DFT results

NaGaTe2 (space group Pna21) by r2SCAN meta-GGA (remark: without LO-TO splitting) → highest optical phonon frequency at Γ 219 1/cm
B-type scandium sesquioxide by r2SCAN meta-GGA (remark: without LO-TO splitting) → highest optical phonon frequency at Γ 686 1/cm [lab value: Sc2O3 (Ia-3): highest zone-centre phonon 669 cm⁻¹ (powder, Raman)]
SrBrF$_{5}$ (space group No. 2) by PBE0 (remark: without LO-TO splitting) → highest optical phonon frequency at Γ 561 1/cm
Ni$_{2}$Ge$_{3}$O$_{8}$ (space group No. 12) by r2SCAN+U (remark: without LO-TO splitting) → highest optical phonon frequency at Γ 768 1/cm